Formula, Symmetry, Case, experiment, Theory, Result
rutile GeO2, P42/mnm, "Te substituting for Ge, 1 in 8", -, r2SCAN, a-axis lattice constant 4.505 Å; unit-cell parameter c 2.943 Å; ⟨d⟩ from the doped site to its 6 NNs 2.095 Å; ΔV/V (per-atom volumes) 6.963 %
Ti₂NbB₄, Immm, -, -, r2SCAN, a-axis lattice constant 3.061 Å; unit-cell parameter b 3.286 Å; unit-cell parameter c 13.82 Å; theoretical density 5.541 g/cc; mean distance to the closest neighbouring atom 2.037 Å; minimum interatomic distance 1.793 Å
Hf₆C₅O, C2/m, -, -, r2SCAN, "a-axis lattice constant 5.671 Å; unit-cell parameter b 9.815 Å; unit-cell parameter c 5.667 Å; theoretical density 12.82 g/cc; mean distance to the closest neighbouring atom 2.274 Å; ∠(a, c) of the conventional cell 109.5 deg"
Lu2Si2O7, C2/m, "Sn substituting for Si, 1 in 6", -, HSE06, a-axis lattice constant 6.755 Å; unit-cell parameter b 8.962 Å; unit-cell parameter c 4.861 Å; ⟨d⟩ from the doped site to its 4 NNs 1.916 Å; ΔV/V (per-atom volumes) 3.670 %
V₆IrGa, Pm-3, -, -, r2SCAN, a-axis lattice constant 4.751 Å
Ca2PdAgP2, Amm2, -, -, r2SCAN, a-axis lattice constant 8.138 Å; unit-cell parameter b 4.183 Å; unit-cell parameter c 7.208 Å; theoretical density 4.823 g/cc; mean distance to the closest neighbouring atom 2.639 Å; average nearest-neighbor distance around Ag (CN = 3) 2.409 Å
Be2PN3, Cmc21, -, "a = 8.461, b = 4.878, c = 4.569 Å (powder X-ray diffraction, on the paper's own axes)", r2SCAN, a-axis lattice constant 8.428 Å; unit-cell parameter b 4.873 Å; unit-cell parameter c 4.564 Å
TiTaMo₂Co₁₂, P-6m2, -, -, r2SCAN, a-axis lattice constant 5.061 Å; unit-cell parameter c 8.130 Å